1. trigonal SnGeSSe3 (P3m1): r²SCAN+D3(BJ) theoretical largest eigenvalue gap in the neighborhood of the Fermi level 0.359 eV, theoretical energy gap between occupied and unoccupied states 0.359 eV
2. trigonal MgHgZn2S4 (P3m1), Cl_S center (next to 3 Hg and 1 Zn), 1 in 16: PBE theoretical largest eigenvalue gap in the neighborhood of the Fermi level 1.005 eV, theoretical energy gap between occupied and unoccupied states 0.000 eV
3. Sn3GeO8 (Immm): PBE+D3(BJ) theoretical largest eigenvalue gap in the neighborhood of the Fermi level 1.250 eV, theoretical energy gap between occupied and unoccupied states 1.250 eV
4. rhombohedral Y2ScAlN4 (R-3m), O_N center (next to 3 Al and 3 Y), 1 in 16: BLYP theoretical largest eigenvalue gap in the neighborhood of the Fermi level 0.466 eV, theoretical energy gap between occupied and unoccupied states 0.000 eV
5. 2H-WS2, under +4.5% of biaxial strain in the (0001) plane: GFN1-xTB (tight binding) theoretical largest eigenvalue gap in the neighborhood of the Fermi level 1.192 eV, theoretical energy gap between occupied and unoccupied states 1.192 eV [lab value: unstrained WS2 (P63/mmc): band gap 1.38 eV]
6. monoclinic Sc3AlN4 (C2/m): PBE theoretical largest eigenvalue gap in the neighborhood of the Fermi level 0.323 eV, theoretical energy gap between occupied and unoccupied states 0.323 eV
7. orthorhombic Ta3NbO10 (Amm2), As_O center (site 3 of 6), 1 in 20: PBE0 theoretical largest eigenvalue gap in the neighborhood of the Fermi level 2.694 eV, theoretical energy gap between occupied and unoccupied states 2.694 eV, total spin magnetic moment of the cell 1 μB, largest on-site spin moment 0.389 μB
8. GeSi5C6 (P3m1), neutral H interstitial, 48-atom cell: revPBE+D3(BJ) theoretical largest eigenvalue gap in the neighborhood of the Fermi level 1.293 eV, theoretical energy gap between occupied and unoccupied states 0.000 eV
9. trigonal MgZnO2 (P3m1), N_O center (site 7 of 8), 4.17% N: LDA theoretical largest eigenvalue gap in the neighborhood of the Fermi level 1.312 eV, theoretical energy gap between occupied and unoccupied states 0.000 eV [lab value: MgZnO2 (alloy, P63mc): band gap 4.5 eV (film)]
10. tetragonal GaAl4P5 (I-4): PBE0 theoretical largest eigenvalue gap in the neighborhood of the Fermi level 3.024 eV, theoretical energy gap between occupied and unoccupied states 3.024 eV
11. monoclinic Si2CO6 (C2), N_O center (site 1 of 3), 4.17% N: HSE06@PBE theoretical largest eigenvalue gap in the neighborhood of the Fermi level 4.567 eV, theoretical energy gap between occupied and unoccupied states 3.080 eV, total spin magnetic moment of the cell 1 μB, largest on-site spin moment 0.285 μB
12. Ge2Si5 (Cm), neutral Ge-on-Si antisite (site 2 of 10), 42-atom cell: LDA theoretical largest eigenvalue gap in the neighborhood of the Fermi level 0.535 eV, theoretical energy gap between occupied and unoccupied states 0.535 eV
13. monoclinic CdZn5Se5Te (Cm): HSE06 theoretical largest eigenvalue gap in the neighborhood of the Fermi level 1.902 eV, theoretical energy gap between occupied and unoccupied states 1.902 eV
14. kieserite-type MgH2SeO5 (C2/c), Mg_Se⁰ center, 36-atom cell: PBE theoretical largest eigenvalue gap in the neighborhood of the Fermi level 2.000 eV, theoretical energy gap between occupied and unoccupied states 0.522 eV
15. cubic SrF2 (Fm-3m), In substituting for Sr, 1 in 8: HSE06@PBE theoretical largest eigenvalue gap in the neighborhood of the Fermi level 4.844 eV, theoretical energy gap between occupied and unoccupied states 1.188 eV, total spin magnetic moment of the cell 1 μB, largest on-site spin moment 0.343 μB
16. hexagonal In2GaAlO6 (P-6m2): PBE0@PBE theoretical largest eigenvalue gap in the neighborhood of the Fermi level 3.896 eV, theoretical energy gap between occupied and unoccupied states 3.896 eV